First-principles data

[GW (G₀W₀@PBEsol)] ordered W0.5Mo0.5Se0.5Te1.5 in P3m1, biaxially strained by -0.5% in the (0001) plane: calculated E_g^dir = 1.118 eV
[r²SCAN] vacancy-ordered double perovskite Rb2PdI6 (remark: doubtful: so small a gap may close between the k-points): calculated band-gap energy = 0.05 eV
[GGA-PBEsol] Hf2N2S in P6_3/mmc: CBM effective mass = 0.44 m0
[r²SCAN] SnSi4CGe4 in Cm, under biaxial strain of +1.6% in the (001) plane, other dimensions fixed: calculated band-gap energy = 0.00 eV
[Stillinger-Weber (force field)] ordered Hg0.4Zn0.6S0.8Se0.2 in Imm2, under +3% shear between [100] and [010]: energy difference ΔE with respect to the unstrained lattice = 1.154 meV per atom, shear stress τ = 0.551 GPa
[rev-vdW-DF2] WS3 in Pm-3m, biaxially strained by -1.2% in the (111) plane (remark: doubtful): lowest zone-centre optic mode frequency (negative when imaginary) = 61.01 cm⁻¹
[PET-OMat-S (machine-learned potential)] CuAuSn8 in C222: modulus of rigidity (Hill average) = 10.61 GPa, Young's modulus (Voigt–Reuss–Hill average) = 29.61 GPa
[RPBE] NbC in P-6m2: calculated band-gap energy = 0.00 eV [lab value: NbC (phase not stated): band gap = 0 eV (a metal, no gap)]
[GGA-PBE] simple cubic Sn: volume = 30.2 Å³ per atom [lab value: Sn (I41/amd): volume = 27.05 Å³/atom (diffraction)]
[GGA-PBE] ZnSiO3 in C2/m: CBM effective mass = 0.31 m0
[LDA] LiMnAs in P4/nmm, +0.5% biaxial strain in the (001) plane: DOS within ~0.4 eV of E_F = 0.336 states/eV per atom, largest local magnetic moment (spin contribution) = 3.229 Bohr magnetons [lab value: LiMnAs (P4/nmm): ordered moment = 3.72 μB (for Mn, at 1.6 K, by neutron diffraction, on a powder)]
[GGA-PBEsol] Ba2LaRuO6 in P-1: volume = 15.4 Å³ per atom [lab value: volume = 15.59 Å³/atom (diffraction)]
[LDA] Cu2InScO4 in P2/m: modulus of rigidity (Hill average) = 40.04 GPa, Young's modulus (Voigt–Reuss–Hill average) = 110.4 GPa, ν_H = 0.379, longitudinal wave velocity of the polycrystalline aggregate = 6.008 km/s, transverse acoustic velocity v_T in polycrystalline form = 2.653 km/s
[LDA] KBr in Pm-3m: static dielectric constant ε_0 = 7.3 [lab value: KBr (phase not stated): static permittivity = 4.9 (single crystal, 298 K, 1 kHz to 10 GHz)]
[PET-OMAD-S (machine-learned potential)] InGa2BN4 in Pm: volume = 10.7 Å³ per atom
[LAK] Co4NiSi10 in Immm, under +5.4% shear between [100] and [001]: DOS within ~0.4 eV of E_F = 0.262 states/eV per atom
[GGA-PBE] Zr3WRu2Si3 in Amm2, biaxially strained by +3% in the (001) plane: volume = 16.9 Å³ per atom
[PET-OMat-S (machine-learned potential)] delta′-NbN in P63/mmc, +1% biaxial strain in the (0001) plane: lowest zone-centre optic mode frequency (negative when imaginary) = 174.5 cm⁻¹
[GGA-PBE] TiSiP2O in Cc (remark: doubtful: the gap is so narrow that the bands may be inverted): CBM effective mass = 0.42 m0
[r2SCAN+rVV10] fergusonite YNbO4 in C2/c, +2.25% [001] uniaxial strain, lateral dimensions fixed (remark: doubtful): CBM effective mass = 1.35 m0
[GGA-PBE] BaCaGe2O6 in P4/mmm: DOS within ~0.2 eV of E_F = 0.019 states/eV per atom
[GGA-PBEsol] VSnSe3S, sheet, +1.6% in-plane biaxial strain (remark: doubtful): DOS within ~0.2 eV of E_F = 0.440 states/eV per atom, near-E_F spin polarization = 36.71 %
[PET-MAD-S 1.6 (machine-learned potential)] B2 TiZn in Pm-3m, +0.8% biaxial strain in the (001) plane: volume = 15.3 Å³ per atom
[GGA-PBE] SnC5Si2 in Cm: volume = 10.9 Å³ per atom